Computed values

MoRh₅ (space group P6̄2m) / DFT-PBEsol / elastic constant C33: 559.1 GPa / elastic constant C44: 109.2 GPa / Drude plasma energy (mean over directions): 5.295 eV / Drude plasma energy (in the basal plane): 4.677 eV / Drude plasma energy (along c): 6.354 eV / resistivity times mean free path, ρλ (mean over directions): 7.415 10⁻¹⁶ Ω m²
NSiTiW (space group Pmm2) / PET-MAD-S 1.6 (machine-learned potential) / lowest optical phonon at the zone centre (negative if imaginary): 171.4 cm⁻¹
tritin tetraoxide (space group P2₁/c), +2% axial strain along [001] at fixed cross-section / r2SCAN+rVV10 (remark: without LO-TO splitting) / highest zone-center phonon frequency: 704 cm-1; vs expt.: Sn3O4 (monoclinic, P21/c): highest zone-centre phonon 700 cm⁻¹ (film, 295 K, Raman)
AsCTi₂ (space group R3m) / DFT-r2SCAN / phonon-limited resistivity at 300 K: 34.7 μΩ cm
Co₂HfSi₂ (space group I4/mmm), -1% equibiaxial strain in (110) / DFT-r2SCAN / lattice constant a: 3.691 Å / lattice constant c: 9.459 Å / density: 9.087 g/cm³ / mean distance to the nearest neighbour: 2.333 Å / shortest distance from Hf to its first shell of neighbours: 2.833 Å / longest distance from Hf to its first shell of neighbours: 3.000 Å
TaMnTe4 (space group P2/m) / DFT-HSE06 / calculated band gap: 0.00 eV
Mn3FeRu2Ni3Ga3 (space group Imm2) / PBEsol+DMFT / largest lasting moment of a d shell in the paramagnet: 3.332 μB / largest instantaneous moment of a d shell: 3.543 μB
AgBaCaIrN (space group Imma), (001) in-plane biaxial strain of +1%, no out-of-plane cell relaxation / DFT-r2SCAN (remark: without LO-TO splitting) / highest zone-center phonon frequency: 796 cm-1
CdHg4S2Se3 (space group R3m) / DFT-HSE06 / calculated band gap: 0.20 eV
GeMn₄Pr₂Si₃ (space group Amm2) / DFT-HSE06 (remark: doubtful) / net magnetic moment: 1.85 μB/atom
ordered SrSb₀.₅As₂.₅ (space group Cm) / DFT-r2SCAN / volume: 27.3 Å³/atom
AgCuMgSnTe₄ (space group I4̄) / MACE-MPA-0 (machine-learned potential) / bulk modulus: 38 GPa
Ti6IrBi (space group Pm-3), +1.5% biaxial strain in the (001) plane / PET-OMat-S (machine-learned potential) / lowest optical phonon at the zone centre (negative if imaginary): 90.53 cm⁻¹
NO₂TiY (space group I2₁2₁2₁) / r2SCANh+SOC / calculated band gap: 2.41 eV
Co2PtNi (space group I4/mmm), -3% biaxial strain in the (100) plane, other dimensions held / HISS / density of states within about 0.2 eV of the Fermi level: 0.430 states/eV per atom / spin polarisation near the Fermi level: -57.93 % / largest spin moment on one atom: 2.392 μB / energy relative to the unstrained cell: 24.01 meV/atom / mean in-plane stress, positive in tension: -9.863 GPa
Be4Se3S (space group Amm2) / TM / formation energy: -0.79 eV/atom